First-principles data

| compound | space group | functional | volume [Å³/atom] | experiment |
|---|---|---|---|---|
| cubic InPt2Pa | Fm-3m | r2SCAN | 20.1 | - |
| Th2Ge | I4/mcm | r2SCAN | 28.0 | - |
| n = 2 Ruddlesden–Popper Ti2Sr3O7 | - | r2SCAN | 12.9 | volume 12.92 Å³/atom (diffraction) |
| rhombohedral SnAlBa3F5 | R3m | LDA | 20.8 | - |
| tetragonal MgBi2O6 | P4_2/mnm | r2SCANh | 12.5 | - |
| hexagonal Ir3Sc2Ge | P6_3/mmc | r2SCAN | 16.3 | - |
| BaAcAl6H | Pm | r2SCAN | 22.3 | - |
| Ba2ScGaO5 | Imma | LDA | 14.5 | - |
| rhombohedral MgSc2Po2Te2 | R-3m | PBEsol | 29.5 | - |
| BaLu2O4 | Pnma | r2SCAN | 14.8 | - |
| tetragonal CaCsPO4 | I-4 | r2SCAN+rVV10 | 21.5 | - |
| NiGeSb | P21/c | r2SCAN | 18.0 | - |